Computed values

Formula	Symmetry	System	Method	Remark	Volume [A^3/atom]	expt.
HfTi2V2N5	R3m	-	PBE	-	9.7	-
Sc<sub>2</sub>O<sub>3</sub>	C2/m, monoclinic	-	r2SCAN	-	12.0	Sc2O3 (Ia-3): volume = 11.80 Å³/atom (diffraction)
PbGeBiAs	R3m	+0.75% biaxial strain in the (10-10) plane	rev-vdW-DF2	-	29.3	-
β1-Ni<sub>3</sub>Si	-	-	PBEsol	-	10.4	-
BaFe<sub>2</sub>P<sub>2</sub>	I4/mmm, tetragonal	-	PBEsol	-	17.4	volume = 18.35 Å³/atom (diffraction)
ZnSnO2	P4mm	-	rev-vdW-DF2	-	17.3	-
Zr<sub>2</sub>Co<sub>2</sub>In	P4/mbm, tetragonal	uniaxial strain ε = -1.5% along [100]	SevenNet-l3i5 (machine-learned potential)	-	17.3	-
LaCuO2	P3m1	-	SevenNet-0 (machine-learned potential)	doubtful	17.0	LaCuO2 (R-3m): volume = 18.10 Å³/atom (diffraction)
TaWMo<sub>2</sub>	P2/m, monoclinic	-1% (001) biaxial strain	EAM (force field)	-	16.0	-
rutile HfO<sub>2</sub>	P4<sub>2</sub>/mnm, tetragonal	-	LDA	-	12.1	HfO2 (P21/c): volume = 11.53 Å³/atom (diffraction)
ordered Ga<sub>0.5</sub>In<sub>0.5</sub>N	P-4m2, tetragonal	-	PET-OMat-S (machine-learned potential)	-	13.8	-
ordered MoS<sub>1.5</sub>Se<sub>0.5</sub>	P2<sub>1</sub>/m, monoclinic	-1.2% (001) biaxial strain	GFN1-xTB (tight binding)	doubtful: it relaxed to a cell whose proportions differ from the given one's by over 8%	18.1	-